- Ni3AuBi8 (R-3), (0001) surface, 3.7 Å film: HSE06 hybrid DFT (remark: doubtful: it includes the strain energy of another functional's geometry) specific surface energy 0.36 J m-2
- La2Rh4Ga3Al (#115), neutral antisite Al on the Rh sublattice (site 1 of 3), 30-atom cell, μ_i = μ_i(pure element): HSE06 hybrid DFT (remark: doubtful: it includes the strain energy of another functional's geometry) energy of formation 1.62 eV
- IrPd3Ni4Si8 (#8): PBEsol+DMFT highest long-lived on-site d-electron moment in the paramagnetic (PM) phase 0.041 Bohr magnetons, maximum short-time (τ = 0) d-shell moment 0.978 Bohr magnetons
- AgZn2TlS4 (#121): MACE-MPA-0 (machine-learned potential) volume per atom 23.0 Å^3/atom
- tricobalt nitride (#182), B on the N site, 1 of 6 replaced: r2SCAN meta-GGA N(E) within ~0.4 eV of E_F 0.914 states/eV per atom, spin polarization near the Fermi level -65.95 %, total spin moment m_s of the cell 24.66 Bohr magnetons, largest atomic spin magnetic moment 1.492 Bohr magnetons
- CrAlF6 (#163), In on the Al site, 1 of 6 replaced: r2SCAN meta-GGA cell parameter a 4.775 Å, lattice parameter c 8.826 Å, doped-site bond distance d_avg, averaged over the 6 nearest neighbours 2.048 Å, relative change in volume per atom 3.261 %
- hexagonal tungsten disilicide, Al on the W site, 1 of 9 replaced: r2SCAN meta-GGA cell parameter a 4.610 Å, lattice parameter c 6.561 Å, doped-site bond distance d_avg, averaged over the 10 nearest neighbours 2.625 Å, relative change in volume per atom 0.634 %
- W2S3Se (Imm2), Br substituting for S (site 3 of 3), 1 in 12: rVV10 computed widest DOS gap near the Fermi level E_F 0.508 eV, computed energy gap between occupied and unoccupied states 0.000 eV
- Ca2Ir2GaSi (#99): SOGGA N(E) within ~0.4 eV of E_F 0.416 states/eV per atom
- NbPdSi(110) surface (#62), 6.5 Å slab: HSE06 hybrid DFT computed band-gap energy 0.00 eV
- Na2TlPS4(100) surface (#121), 14.1 Å slab: DFT (PBEsol) ionization energy 5.67 eV
- tellurium trioxide (#182): DSH computed widest DOS gap near the Fermi level E_F 2.811 eV, computed energy gap between occupied and unoccupied states 2.811 eV [lab value: TeO3 (VF3-type rhombohedral (phase I, beta-TeO3), R-3c): band gap 3.25 eV (powder)]
- DyAgTe2(001) surface (#113), 4.7 Å slab: HSE06 hybrid DFT total magnetic moment per atom 1.25 μB per atom
- FePt2Ga (#139), neutral antisite Ga on the Pt sublattice, 32-atom host supercell: r2SCAN meta-GGA mean radial shift ⟨Δr⟩ of the defect's first neighbours (negative if inward) -0.004 Å, maximum host-atom displacement 0.094 Å
- Ba2SrSb2 (#164), Bi on the Sb site, 1 of 12 replaced: HSE06 hybrid DFT computed widest DOS gap near the Fermi level E_F 0.782 eV, computed energy gap between occupied and unoccupied states 0.782 eV
- Mo3ReS4Se4 (#156), I on the Se site (site 3 of 4), 1 of 12 replaced: DFT-LDA N(E) within ~0.4 eV of E_F 0.449 states/eV per atom